At the HSE06 level, RaSnH6 (R-3) shows a volume per atom of 13.5 Å^3/atom.

At the PET-OMAD-S+D3(BJ) (machine-learned potential) level, C5H5Cl3Hf (P21/m) (at 1.5 gigapascals) (remark: doubtful: it relaxed to a cell whose proportions differ from the given one's by over 8%) shows a volume per atom of 12.5 Å^3/atom.

At the SevenNet-0 (machine-learned potential) level, As3 Ga4 N1 (Cm) (at 5 gigapascals) shows a volume per atom of 19.0 Å^3/atom.

According to EAM (force field), Co5 Ni5 Pd2 (C2/m) ((010) plane strained biaxially by -2%) has a volume per atom of 11.6 Å^3/atom.

According to r²SCAN, Ga1 Mg3 Sn4 (Pmmm) ((001) plane strained biaxially by +1%) has a volume per atom of 23.4 Å^3/atom.

At the WC level, K1 O1 Tl1 (C2/m) (-2.4% uniaxial deformation along [010]) shows a volume per atom of 23.0 Å^3/atom. In the lab, unstrained K1 O1 Tl1 (C2/m) shows a volume of 23.41 Å³/atom (diffraction).

At the SevenNet-0 (machine-learned potential) level, Mn2 Sn1 V1 (P4/mmm) shows a volume per atom of 14.3 Å^3/atom.

At the rev-vdW-DF2 level, S7 Sn3 Te1 Zr1 (Pm) shows a volume per atom of 24.3 Å^3/atom.

According to r²SCAN, Al3 Cu12 Ti1 (Fmm2) (-0.5% uniaxial deformation along [100]) has a volume per atom of 12.2 Å^3/atom.

At the OFR2 level, NbAu2 (P6/mmm) shows a volume per atom of 16.9 Å^3/atom. Experimentally, it has a volume of 16.69 Å³/atom (diffraction).

At the PBEsol level, Ag2 Cd1 Ge1 Se3 Te1 (Cm) (+1% uniaxial deformation along [100]) shows a volume per atom of 27.0 Å^3/atom.

According to r²SCAN+D3(BJ), C11H12FIN4O3 (P1) has a volume per atom of 9.9 Å^3/atom. Experimentally, it has a volume of 10.30 Å³/atom (293 K, diffraction).

At the r²SCAN+rVV10 level, S2 Se4 Sn1 Zr2 (P3m1) shows a volume per atom of 24.8 Å^3/atom.

According to vdW-DF, Al2 Ca2 Se3 Te2 (P-3m1) has a volume per atom of 31.1 Å^3/atom.

At the MACE-MPA-0 (machine-learned potential) level, CuSiO3 (copper(II) metasilicate) (R3c) shows a volume per atom of 8.8 Å^3/atom. Experimentally, CuSiO3 (R-3) has a volume of 15.50 Å³/atom (diffraction).

According to rVV10, C16H10ZnN4S4 (C2) ((010) plane strained biaxially by -1%) has a volume per atom of 11.9 Å^3/atom.

At the PET-OMat-S (machine-learned potential) level, Co6 Ir1 Ni5 (Cmmm) (+3% uniaxial deformation along [001]) shows a volume per atom of 11.3 Å^3/atom.

At the PET-OMat-S (machine-learned potential) level, Br3 Zn1 (C2) shows a volume per atom of 38.0 Å^3/atom.

According to HSE06+D3, RuO4 (ruthenium tetraoxide) (C2/c) (at 2 gigapascals) has a volume per atom of 14.3 Å^3/atom.

At the non-SCC DFTB (tight binding) level, keatite (silicon(IV) oxide) (P43212) shows a volume per atom of 13.4 Å^3/atom. When SiO2 (P43212) is measured, the volume is 13.34 Å³/atom (diffraction).

At the PBEsol level, Ag1 Cu2 In2 Ni1 (P3m1) shows a volume per atom of 15.1 Å^3/atom.

At the PET-MAD-S 1.6 (machine-learned potential) level, Ag2 Al1 Sb1 Se4 (Cmme) shows a volume per atom of 22.3 Å^3/atom.

At the PET-MAD-S 1.6 (machine-learned potential) level, CuGa2SbS2 (I-4m2) shows a volume per atom of 21.9 Å^3/atom.

According to PBEsol, thortveitite-type indium pyrosilicate (-1% uniaxial deformation along [001]) has a volume per atom of 12.0 Å^3/atom. Measurements on unstrained In2Si2O7 (C2/m) find a volume of 11.89 Å³/atom (300 K, diffraction).

At the GAM level, S2 Se2 Sn5 Te1 (R3m) ((10-10) plane strained biaxially by +0.8%) shows a volume per atom of 33.4 Å^3/atom.

At the HSE06 level, Hf4GaO8 (F-43m) shows a volume per atom of 15.1 Å^3/atom.

According to r²SCAN, Ru2 Ta1 Zr1 (P4/mmm) (-1.2% uniaxial deformation along [100]) has a volume per atom of 16.4 Å^3/atom.

According to PET-OMat-S (machine-learned potential), Ga1 Ni1 Se2 (P-4m2) (at 6 gigapascals) has a volume per atom of 20.1 Å^3/atom.

According to r²SCAN+D3(BJ), C12H4N2Te2 (P-1) has a volume per atom of 13.9 Å^3/atom.

According to PBEsol, Co8 Ta1 Y3 (R3m) has a volume per atom of 13.9 Å^3/atom.

At the r²SCAN level, C1 Mg2 N1 Ti4 (P-3m1) shows a volume per atom of 15.0 Å^3/atom.

At the PET-OMat-S (machine-learned potential) level, Ru3Ir2Co5 (P3m1) shows a volume per atom of 12.7 Å^3/atom.